When lanthanum gold germanide (LaAuGe) (space group P6₃mc) is calculated with DFT (r2SCAN), the average volume per atom is 23.9 Å³ per atom. Experimentally, LaAuGe (P63mc) has a volume of 23.45 Å³/atom (diffraction). When ceria (ceric oxide) (space group Fm-3m) (+1.5% equibiaxial strain in (001)) is calculated with DFT (r2SCAN), the average volume per atom is 13.7 Å³ per atom. When unstrained CeO2 (Fm-3m) is measured, the volume is 13.20 Å³/atom (diffraction). We ran rSCAN on gallium aluminum nitride (GaAl₂N₃) (space group P3m1) (-3% equibiaxial strain in (0001)) and found that its average volume per atom is 10.2 Å³ per atom. We ran WC on beta-mercury(II) sulfide and found that its average volume per atom is 26.0 Å³ per atom. Experiment gives it a volume of 25.05 Å³/atom (diffraction). We ran GFN1-xTB (tight binding) on rutile ruthenia (+0.75% uniaxial strain parallel to [110]) and found that its average volume per atom is 10.6 Å³ per atom. Measurements on unstrained RuO2 (P42/mnm) find a volume of 10.46 Å³/atom (diffraction). We ran DFT (r2SCAN) on hcp elemental magnesium (space group P6₃/mmc) and found that its average volume per atom is 22.6 Å³ per atom. Experiment gives Mg (P63/mmc) a volume of 23.24 Å³/atom (diffraction). We ran DFT (PBEsol) on the Mg-Cd-Ag compound MgCd₃Ag₄ (space group Im-3m) and found that its average volume per atom is 18.0 Å³ per atom. When hcp elemental cadmium is calculated with DFT (PBE), the average volume per atom is 22.9 Å³ per atom. In experiments on it, the volume is 21.59 Å³/atom (diffraction).